First-principles data

Within DFT (LDA), WMo₂O₈ (P3̄m1) (remark: doubtful: it includes the strain energy of another functional's geometry) is found to have a formation energy per atom of -2.2 eV per atom.

Within DFT-r2SCAN, CdLa₃O (Pm3̄m) is found to have a cell parameter a of 5.084 Å, a ρ_calc of 6.890 g/cc, a mean nearest-neighbour (NN) spacing of 2.752 Å, a shortest La–neighbor distance in the first coordination shell of 2.542 Å and a longest center-to-vertex distance in the La coordination polyhedron of 2.542 Å.

Within DFT-PBEsol, ZnAlB4 (Immm) (remark: without LO-TO splitting) is found to have a maximum zone-center phonon frequency (no LO-TO splitting) of 927 cm-1.

WS3 (Imma) was studied in DFT-HSE06, where its average volume per atom equals 19 Å³ per atom.

Experiment gives SrAl2O4 (P21) a formation enthalpy of -2340.5 kJ/mol (298 K). SrAl₂O₄ (strontium aluminate) (Fd3̄m) was studied in DFT-PBEsol, where its formation energy per atom equals -2.8 eV per atom.

YLu₃Zn₂In₂ (I4mm) was studied in DFT-HSE06, where its calculated VBM–CBM gap equals 0.0 eV.

Within DSH, GaAlB2N4 (Pm) (+3% biaxial strain in the (010) plane, other dimensions held) is found to have a calculated VBM–CBM gap of 5.3 eV.

Mo3P (Pm-3n) was studied in DFT-PBEsol, where its formation energy per atom equals -0.2 eV per atom.

Ga₃AlP₃Sb (Amm2) was studied in DFT-r2SCAN, where its orientationally averaged effective hole mass (harmonic average) equals 0.224 mₑ.

LaBiFeAlO6 (R3) was studied in DFT-HSE06 (remark: not the ground state), where its average volume per atom equals 12 Å³ per atom.

Cd₄S₂SeTe (Amm2) was studied in PET-OMat-S+D3(BJ) (machine-learned potential), where its formation energy per atom equals -0.5 eV per atom.

KMg₂Cd₂As₃ (R3̄m) was studied in DFT-r2SCAN, where its cell parameter a equals 4.447 Å, its cell length c equals 35.93 Å, its ρ_calc equals 4.349 g/cc and its mean nearest-neighbour (NN) spacing equals 2.732 Å.

Within r2SCAN+rVV10, BeCdSSe (Pmm2) is found to have an average electron effective mass of 0.21 mₑ.

Cs₂CaI₃Cl (Immm) was studied in DFT-PBEsol, where its formation energy per atom equals -1.9 eV per atom.

Within PET-OMat-S (machine-learned potential), BAl₃N₃P (Amm2) (remark: without LO-TO splitting) is found to have a maximum zone-center phonon frequency (no LO-TO splitting) of 772 cm-1.

Li₂InGaSe₄ (I4̄) (+2% uniaxial strain along [001]) was studied in DFT-r2SCAN, where its static relative permittivity equals 8.

Within AM05, CdLu₂SiO₆ (R3̄) is found to have an orientationally averaged effective hole mass (harmonic average) of 2.027 mₑ.

In₅P₂Sb₃ (Imm2) was studied in DFT-r2SCAN, where its formation energy per atom equals -0.3 eV per atom.

Within optB86b-vdW, LuC₈ (P6/mmm) is found to have an average volume per atom of 10 Å³ per atom.

Y₂Ga₂AlSb₅ (R3m) was studied in DFT-HSE06, where its average volume per atom equals 34 Å³ per atom.

HfTi₅Mo₂Ga₄ (C2/m) (+2.4% biaxial strain in the (001) plane) was studied in DFT-PBEsol, where its DOS within ~0.4 eV of E_F equals 0.636 states/eV per atom, its strain energy equals 14.34 meV atom⁻¹ and its mean in-plane normal stress in the tension-positive convention equals 5.793 GPa.

Within DSH, Hf2ZrTiO8 (Cmm2) is found to have a calculated VBM–CBM gap of 5.3 eV.

MgPt2In (Pmm2) was studied in PET-OMat-S (machine-learned potential), where its wavenumber of the lowest-lying optical phonon at the Brillouin zone centre (negative if imaginary) equals 17.92 cm-1.

Within MACE-MPA-0 (machine-learned potential), MgZnCd₂Te₂Se₂ (Cm) is found to have a G_Hill of 15.46 GPa, an E_VRH of 41.15 GPa, an ω_max(Γ) of the simulation cell of 267.7 cm-1, a ΔH_mix relative to MgZnCd₂Te₄ (Cm) and MgZnCd₂Se₄ (Cm) of 25.19 meV atom⁻¹, a Poisson's ratio (Voigt–Reuss–Hill average) of 0.331 and an isotropic aggregate V_P of 3.539 km s⁻¹.

Within DFT-PBEsol, ZrTaV₂Ge₂ (P4mm) (remark: without LO-TO splitting) is found to have a maximum zone-center phonon frequency (no LO-TO splitting) of 327 cm-1.

V7Ge (Pm-3) was studied in OFR2, where its calculated VBM–CBM gap equals 0.0 eV.

SrNi₂Sb₂ (P3̄m1) was studied in PET-OMat-S (machine-learned potential), where its G_Hill equals 18.08 GPa, its E_VRH equals 49.46 GPa, its single-crystal elastic constant C11 equals 113.7 GPa, its single-crystal elastic constant C12 equals 64.28 GPa, its single-crystal elastic constant C13 equals 31.35 GPa and its single-crystal elastic constant C33 equals 91.34 GPa.

In the lab, unstrained SrAl4O7 (C2/c) shows a volume of 13.03 Å³/atom (diffraction). Within DFT-r2SCAN, SrAl₄O₇ (strontium dialuminate) (C2/c) (-2% uniaxial strain along [010]) is found to have an average volume per atom of 13 Å³ per atom.

Within MACE-MPA-0 (machine-learned potential), TiSiC₂ (P4̄m2) (+2% uniaxial strain along [001]) is found to have an average volume per atom of 12 Å³ per atom.

LuAl (Pm3̄m) (+0.8% uniaxial strain along [001]) was studied in SCAN+rVV10, where its average volume per atom equals 21 Å³ per atom.

Within DFT-PBEsol, CuAsO4 (I-4) (remark: doubtful) is found to have an average electronic part of the relative permittivity of 8.097, an orientation-averaged phonon thermal conductivity at 300 K of 9.471 W/(m K), a 300 K lattice thermal conductivity (LTC) transverse to the c axis of 11.91 W/(m K), a c-axis phonon thermal conductivity κ_ph at T = 300 K of 4.588 W/(m K), an average lattice thermal conductivity of the isotopically pure crystal at 300 K of 9.494 W/(m K) and a direction-averaged n(0) of 2.845.

BeCd₂Zn₅Te₈ (R3m) was studied in DFT-HSE06, where its average volume per atom equals 30 Å³ per atom.